Within vdW-DF2, K2CuNbS4 (Fddd) is found to have a volume per atom of 27.9 Å³/atom. Experimentally, it has a volume of 26.50 Å³/atom (diffraction).